First-principles data

Compound	Space group	Case	Method	Remark	Cell volume per atom [Å^3/atom]	lab value
tetragonal Al1 Ir2 Mn1 Y1	I-4m2, #119	-	r2SCAN+rVV10	not the ground state	17.8	-
trigonal Ba1 O8 V2 Zr1	P-3m1, #164	-	DFT (r2SCAN)	-	16.7	-
rhombohedral Hg1 Mg1 S4 Zn2	R3m, #160	+2.4% biaxial strain parallel to (0001)	PET-MAD-S 1.6+D3(BJ) (machine-learned potential)	-	22.2	-
B1 AlN	-	+1% biaxial strain parallel to (001)	DFT (r2SCAN)	-	8.3	unstrained AlN (P63mc): volume = 10.43 Å³/atom (diffraction)